First-principles data

## trigonal TaCoTi (P3m1, #156)
EAM (force field) results
mean atomic volume: 16 Å³ per atom

## monoclinic In10GaSn (C2, #5)
DFT (PBE) results
mean atomic volume: 27 Å³ per atom

## orthorhombic Pb2BiNbO6 (Amm2, #38)
r2SCAN meta-GGA results
calculated direct gap E_g,dir: 2.222 eV

## MgZnO2 (Pmc21), +1% uniaxial strain along [100]
DFT (PBEsol) results
a-axis lattice constant: 3.303 Å
length of lattice vector b: 5.585 Å
c: 5.142 Å
ρ: 4.261 g/cm³
mean nearest-neighbour distance: 1.970 Å
smallest first-neighbour distance of oxygen: 1.966 Å

## GeTaCSn (Pmm2)
MACE-MPA-0 (machine-learned potential) results
remark: doubtful: it relaxed to a cell whose proportions differ from the given one's by over 8%
G_H: 7.33 GPa
E_VRH: 21.26 GPa
Poisson's ratio (Hill): 0.450
polycrystalline longitudinal sound velocity: 3.160 km s⁻¹
transverse elastic wave velocity in the polycrystal: 0.955 km s⁻¹
Debye temperature Θ_D from the average sound velocity: 119.7 K

## tetragonal PbTiO2S (P4mm, #99)
AM05 results
calculated direct gap E_g,dir: 1.497 eV

## Zr2CSn MAX phase (P63/mmc, #194)
RPBE results
electronic density of states near the Fermi level (within about 0.2 eV): 0.399 states/eV per atom

## In3Au (Fm-3m)
DFT (PBEsol) results
mean atomic volume: 23 Å³ per atom

## orthorhombic IrCu3 (Cmmm, #65), at 4 GPa
DFT (PBEsol) results
mean atomic volume: 12 Å³ per atom

## orthorhombic Al4PAs3 (Pmm2, #25), +3% biaxial strain parallel to (001), zero out-of-plane strain
LAK results
E(ε) − E(0): 21.43 meV atom⁻¹
⟨σ_∥⟩ (tension positive): 4.718 GPa

## rhombohedral Zr2NSe (R-3m, #166)
SevenNet-0 (machine-learned potential) results
lowest q = 0 optical phonon frequency ν_opt (minus sign if imaginary): 116.0 1/cm

## rhombohedral CuNbO3 (R3c, #161)
SevenNet-0 (machine-learned potential) results
ΔE_f: -1.8 eV per atom

## monoclinic Cu3In2AlO6 (C2/m, #12), biaxial ε_∥ = +4.5%, (010) plane
MACE-MPA-0 (machine-learned potential) results
E(ε) − E(0): 42.89 meV atom⁻¹
⟨σ_∥⟩ (tension positive): 11.14 GPa

## Cd4ZnSe5 (I-4m2), -0.8% uniaxial strain along [001]
Stillinger-Weber (force field) results
E(ε) − E(0): 0.350 meV atom⁻¹
axial stress under uniaxial loading (tensile positive): -0.521 GPa

## AgYO2 (R-3m)
MACE-MPA-0 (machine-learned potential) results
ΔE_f: -2.2 eV per atom

## HgZn3S2Se2 (Amm2), +1% biaxial strain in the (010) plane
PBE0@PBE results
calculated bandgap energy: 2.5 eV

## tetragonal SrCaNb2O6 (P4/mmm, #123)
PBE+U results
calculated bandgap energy: 0.0 eV

## rhombohedral LiGaSn2O6 (R3, #146)
SevenNet-0 (machine-learned potential) results
G_H: 54.10 GPa
E_VRH: 142.9 GPa
second-order elastic constant C11: 235.4 GPa
second-order elastic constant C12: 106.6 GPa
second-order elastic constant C13: 77.28 GPa
second-order elastic constant C33: 207.2 GPa

## As (C2/m)
PBE+D3(BJ) results
mean atomic volume: 19 Å³ per atom
experimental value: As (R-3m): volume 21.53 Å³/atom (diffraction)

## orthorhombic Si2N2O (Cmc21, #36)
HSE06 hybrid DFT results
calculated bandgap energy: 6.4 eV

## FeNi5O6 (C2/m), -1% biaxial strain in the (001) plane
DFT (PBE) results
remark: not the ground state; doubtful
total magnetic moment per atom: 1.2 μB/atom

## hexagonal TmAgGe (P-62m, #189), biaxial ε_∥ = -3%, (0001) plane
DFT-LDA results
total magnetic moment per atom: 0.5 μB/atom

## tetragonal TiNiSi2 (P4/mmm, #123), biaxial ε_∥ = -1%, (001) plane
PET-OMat-S (machine-learned potential) results
mean atomic volume: 13 Å³ per atom

## orthorhombic FeCo6 (Cmcm, #63)
MEAM (force field) results
bulk modulus B: 187 GPa

## La3Fe5SnO14 (P321)
PBE+U results
total magnetic moment per atom: 0.2 μB/atom

## 21R-SiC (R3m, #160), +1.6% biaxial strain parallel to (10-10), zero out-of-plane strain
GFN1-xTB (tight binding) results
CBM effective mass: 0.58 m_e
experimental value: unstrained SiC (α, wurtzite, P63mc): electron mass 0.6 m_e

## rock-salt AlAs (Fm-3m, #225)
DFT (PBE) results
electronic density of states near the Fermi level (within about 0.2 eV): 0.418 states/eV per atom
average Fermi velocity: 7.333 10⁵ m/s
energy relative to zinc blende: 279.2 meV atom⁻¹

## epsilon-FeSi (P213), -1.6% uniaxial strain along [111]
DFT (PBEsol) results
mean atomic volume: 11 Å³ per atom

## tetragonal In2AlP2As (I-4m2, #119)
DFT (PBEsol) results
calculated bandgap energy: 0.9 eV

## hexagonal ReSSe (P-6m2, #187)
vdW-DF results
electronic density of states near the Fermi level (within about 0.2 eV): 0.847 states/eV per atom

## trigonal ScInN2 (P3m1, #156)
DFT (PBE) results
lowest q = 0 optical phonon frequency ν_opt (minus sign if imaginary): 119.2 1/cm

## monoclinic GaIn3O6 (Pm, #6), under uniaxial strain of +3% in the [100] direction
DFT (PBEsol) results
longest O–neighbour distance in the first coordination sphere: 2.358 Å
mean strain normal to the load axis: -1.075 %